PBE+D3 run on In2GaAlO6 in P-6m2 finished: V/N = 12 Å³/atom
MACE-MPA-0+D3(BJ) (machine-learned potential) run on Al2GaBN4 in P-6m2 (remark: doubtful: it relaxed to a cell whose proportions differ from the given one's by over 8%; without LO-TO splitting) finished: highest phonon wavenumber at q = 0 (without LO–TO splitting) = 950 cm⁻¹
PBEsol run on Zr3HfO8 in R-3m finished: V/N = 11 Å³/atom
LDA run on Ti2Sn2S7Se in P3m1 (remark: doubtful: it includes the strain energy of another functional's geometry) finished: E_form = -0.8 eV atom⁻¹
PBEsol run on Si2CSn in Pmm2 finished: lowest Γ-point phonon frequency excluding acoustic modes (imaginary reported as negative) = 138.0 cm⁻¹
GFN1-xTB (tight binding) run on TiS2 in P-3m1, +1.5% equibiaxial strain in (0001) (remark: doubtful: it relaxed to a cell whose proportions differ from the given one's by over 8%) finished: V/N = 18 Å³/atom; vs experimental value: unstrained TiS2 (P-3m1): volume 19.14 Å³/atom (diffraction)
SCAN run on MoW2O9 in P4/mmm, 8 GPa finished: calculated direct gap Eg,dir = 0.962 eV
Tersoff (force field) run on GeSi5 in Imm2 (remark: without LO-TO splitting) finished: highest phonon wavenumber at q = 0 (without LO–TO splitting) = 531 cm⁻¹